{"compound": "perovskite NiLaO3", "space_group": "R-3c, no. 167", "method": "DFT (r2SCAN)", "formation energy [eV per atom]": -2.49}
{"compound": "Si", "space_group": "Ia-3, no. 206", "method": "LAK", "formation energy [eV per atom]": 0.27}
{"compound": "Sc5MnGe3", "space_group": "P63/mcm", "method": "DFT (r2SCAN)", "volume [Å³ per atom]": 19.2}
{"compound": "BeRuTi2P2", "space_group": "P-4m2, no. 115", "method": "r²SCAN+rVV10", "magnetic moment [μB per atom]": 0.00}
{"compound": "Mg3WN4", "space_group": "Pmn21", "method": "hybrid DFT (HSE06)", "computed band gap [eV]": 4.83}
{"compound": "NbHf2N3", "space_group": "P-3m1, no. 164", "method": "DFT (r2SCAN)", "magnetic moment [μB per atom]": 0.00}
{"compound": "Nb2B3", "space_group": "Cmcm, no. 63", "method": "DFT (PBE)", "formation energy [eV per atom]": -0.78}
{"compound": "SnLi4S3", "space_group": "Pmmn, no. 59", "method": "hybrid DFT (HSE06)", "computed least direct gap [eV]": 1.78}
{"compound": "Ac2Cs3Cl9", "space_group": "P321, no. 150", "method": "DFT (PBE)", "formation energy [eV per atom]": -2.28}
{"compound": "Ba4Al5Ge3", "space_group": "P-6m2", "method": "DFT (r2SCAN)", "density [g/cm³]": 4.26, "energy above competing phases [meV/atom]": 10, "cohesive energy [eV/atom]": 3.65, "states at Fermi level [per eV per atom]": 0.50}
{"compound": "Sr2GaOsO6", "space_group": "P4/mmm", "method": "DFT (r2SCAN)", "formation energy [eV per atom]": -2.24}
{"compound": "Pb2Gd2La4C", "space_group": "I4/mmm, no. 139", "method": "r²SCAN+rVV10, quasi-harmonic to first order", "mean linear thermal expansion at 300 K by r2SCAN [10⁻⁶/K]": 11.7, "mean linear thermal expansion from 300 to 1000 K by r2SCAN [10⁻⁶/K]": 12.1, "mean Grüneisen parameter at 300 K by r2SCAN": 1.19}
{"compound": "Tb3HO4", "space_group": "P-6m2", "method": "DFT (PBEsol)", "volume [Å³ per atom]": 13.3}
{"compound": "elpasolite AlLiK2F6", "method": "DFT (r2SCAN)", "computed band gap [eV]": 8.89}
{"compound": "InZr2Hf2", "space_group": "I4/mmm, no. 139", "method": "DFT (r2SCAN)", "bulk modulus [GPa]": 97}
{"compound": "Be3Mn", "space_group": "P4/mmm, no. 123", "method": "DFT (r2SCAN)", "shear modulus [GPa]": 120, "Young's modulus [GPa]": 272}
{"compound": "BaB4O7", "space_group": "R32, no. 155", "method": "DFT (r2SCAN)", "volume [Å³ per atom]": 11.6}
{"compound": "Pb6Rh7Gd4", "space_group": "Im-3m, no. 229", "method": "DFT (r2SCAN)", "density [g/cm³]": 12.15, "energy above competing phases [meV/atom]": -8, "cohesive energy [eV/atom]": 4.74, "states at Fermi level [per eV per atom]": 0.50}
{"compound": "Pt4Ru4Sb", "space_group": "I4_1/amd, no. 141", "method": "DFT (r2SCAN)", "density [g/cm³]": 15.19, "energy above competing phases [meV/atom]": 40, "cohesive energy [eV/atom]": 5.70, "states at Fermi level [per eV per atom]": 0.59}
{"compound": "RuKF4", "space_group": "P2_1/c, no. 14", "method": "DFT (r2SCAN)", "volume [Å³ per atom]": 14.4}
{"compound": "RhLiK2Br6", "space_group": "P-3m1, no. 164", "method": "r²SCAN+rVV10", "magnetic moment [μB per atom]": 0.00}
{"compound": "LiAlO2", "space_group": "P2/m", "method": "DFT (r2SCAN)", "magnetic moment [μB per atom]": 0.00}
{"compound": "MnVO(PO4)", "space_group": "C2/c", "method": "r²SCAN+rVV10", "formation energy [eV per atom]": -2.46}
{"compound": "hexagonal MnLiBO3", "method": "DFT (r2SCAN)", "largest atomic moment [μB]": 4.08, "magnetisation [T]": 0.00, "lead of parallel spins over the best other order [meV per magnetic atom]": -21}
{"compound": "TcTiPb2O6", "space_group": "Amm2, no. 38", "method": "r²SCAN+U", "computed band gap [eV]": 1.36}
{"compound": "PdBaCl6", "space_group": "R-3m, no. 166", "method": "DD-r²SCANH with spin-orbit coupling", "excess of the least direct gap over the band gap by DD-r2SCANH [eV]": 0.00}
{"compound": "BeFe3V3B2", "space_group": "P-62m, no. 189", "method": "DFT (PBE)", "shear modulus [GPa]": 159, "Young's modulus [GPa]": 393}
{"compound": "AlCuCl4", "space_group": "Pmn2_1, no. 31", "method": "hybrid DFT (HSE06)", "computed least direct gap [eV]": 4.63, "experiment": "AlCuCl4 (P-42c): optical gap = 4.3 eV (powder, diffuse reflectance edge)"}
{"compound": "RuNaB2O6", "space_group": "P2_1, no. 4", "method": "DFT (r2SCAN)", "formation energy [eV per atom]": -1.97}
{"compound": "Ti2Cs4Si2S11", "space_group": "P1, no. 1", "system": "without spin polarization", "method": "r²SCAN+rVV10", "density [g/cm³]": 3.02, "cohesive energy [eV/atom]": 4.25}
{"compound": "HgCuCs2Cl6", "space_group": "P4_2/mnm, no. 136", "method": "r²SCAN+rVV10", "magnetic moment [μB per atom]": 0.00}
{"compound": "Bi2Ge2Po2Te3", "space_group": "P3m1, no. 156", "method": "r²SCAN+D4", "computed band gap [eV]": 0.39}